1. potassium tetraperoxovanadate in I-42m: r²SCAN high-frequency dielectric constant 2.85
2. YbNiAl4 in Cmcm: r²SCAN ρ(300 K) for 8 nm × 8 nm wire from r2SCAN 16.4 micro-ohm cm
3. B3LuO8Si in Pna2_1: HSE computed bandgap energy 7.71 eV
4. SrMg2As2 in P-3m1: HSE computed bandgap energy 1.96 eV
5. Pt3Be in P4/mmm: r²SCAN computed bandgap energy 0.00 eV
6. K2AuAs in Cmcm: HSE mean atomic volume 30.3 Å3/atom
7. Ge2Hf3Ir3Si in P-62m: GGA-PBEsol volumetric mass density 14.97 g/cm3, N(EF) 0.66 per eV per atom
8. CuAsP in P21/c: HSE computed minimum direct energy gap 1.42 eV
9. lead(IV) sulfide in I4/mcm: r²SCAN mean atomic volume 23.8 Å3/atom
10. CsAlGeS4 in I-4: r2SCAN+rVV10 net magnetization 0.00 μB per atom
11. PdSn2 in Cmce: r²SCAN volumetric mass density 8.71 g/cm3, energy above the convex hull of competing phases 7 meV/atom, cohesive energy 3.87 eV/atom, N(EF) 0.34 per eV per atom
12. Cs2TlBiF6 in Fm-3m: HSE computed bandgap energy 3.76 eV
13. CuO2Rb in Cmcm, start: r²SCAN: GW (G₀W₀@r2SCAN) computed bandgap energy 3.29 eV
14. As3BiCd2Cl4 in Pm: r2SCAN+D4 effective mass of electrons 0.16 m0
15. GeNiSe in Pca2_1: r2SCAN+rVV10 enthalpy of formation -0.33 eV/atom
16. Cs2CuNbTe4 in Fddd: r2SCAN+rVV10 lowest Γ-point optical vibrational wavenumber 17 1/cm, ω_max(Γ) with LO–TO splitting 275 1/cm
17. BBrSe in Pnma: the Bethe-Salpeter equation (on r2SCAN's bands) lowest singlet exciton binding energy from the Bethe–Salpeter equation 0.810 eV, energy of the first bright exciton relative to the lowest singlet exciton 0.000 meV, total oscillator strength f_tot of the first bright exciton 2.96 per nm³, polarization-maximized oscillator strength of the lowest bright excitonic transition 8.9 per nm³, energy of the lowest singlet exciton relative to the lowest triplet 194.5 meV
18. Li3ZnGa2 in I41/amd: r²SCAN plasma energy (minimum over polarisation directions) 5.26 eV, solar absorptance of a flat surface 38 %, LSPR quality factor −ε′/ε″ (λ = 800 nm) 2.85, 800 nm reflectivity 82 %, visible light transmittance of a film 10 nm thick 45 %, absolute reflectance anisotropy between polarizations at 800 nm 5 points
19. In3Rh2Ti3 in P-62m: anisotropic Eliashberg theory in PBEsol anisotropic Eliashberg Tc 0.0 K
20. Li2Sb in P-62c: r²SCAN net magnetization 0.00 μB per atom
21. dithallium tritelluride in Pnma: r²SCAN mean atomic volume 36.4 Å3/atom; vs measured: Tl2Te3 (Cc): volume = 32.91 Å³/atom (diffraction)
22. Ga2LiMg in I4/mmm: r²SCAN volumetric mass density 4.21 g/cm3, cohesive energy 2.47 eV/atom, N(EF) 0.28 per eV per atom
23. MoO8STe in P3m1: r2SCAN+D4 enthalpy of formation -1.49 eV/atom
24. KBaNb2O6 in Fm-3m: r²SCAN mean atomic volume 13.3 Å3/atom